Calculated properties

KSr2Tl in Fm-3m by HSE06 -> calculated minimum direct band gap 0.21 eV
AlLi3P2 in Ibam, No. 72 by HSE06 -> calculated minimum direct band gap 2.44 eV [experimental value: AlLi3P2 (Cmce): band gap 2.45 eV (powder, UV-Vis reflectance)]
Cs2Hg3S4 in Ibam by HSE06 -> calculated minimum direct band gap 2.90 eV [experimental value: band gap 2.81 eV (direct)]
MgBe2AlP3O12 in C2, No. 5 by HSE06 -> calculated minimum direct band gap 7.39 eV, ρ 2.59 g/cm3
Fe3K4F12 in R-3m, No. 166 by HSE06 -> calculated minimum direct band gap 2.26 eV, ρ 3.34 g/cm3, energy relative to competing phases 7 meV/atom
NASICON-type Na3Sc2P3O12 in Cc, No. 9 by HSE06 -> calculated minimum direct band gap 6.83 eV, ρ 2.89 g/cm3, energy relative to competing phases -20 meV/atom [experimental value: Na3Sc2P3O12 (monoclinic): density 2.81 g/cm³]
HgKF3 in R-3c, No. 167 by HSE06 -> calculated minimum direct band gap 2.73 eV
InCuRb2I6 in P21/c, No. 14 by HSE06 -> calculated minimum direct band gap 1.10 eV
ZnGeN2 in P-4m2, No. 115 by HSE06 -> calculated minimum direct band gap 2.50 eV [experimental value: ZnGeN2 (orthorhombic, Pna21): band gap 3.3 eV]
NaGeP in P213, No. 198 by HSE06 -> calculated minimum direct band gap 1.82 eV
BiBaLi in P63/mmc, No. 194 by HSE06 -> calculated minimum direct band gap 1.16 eV, ρ 5.88 g/cm3
MgSiF6 in P312, No. 149 by r2SCAN -> calculated minimum direct band gap 8.99 eV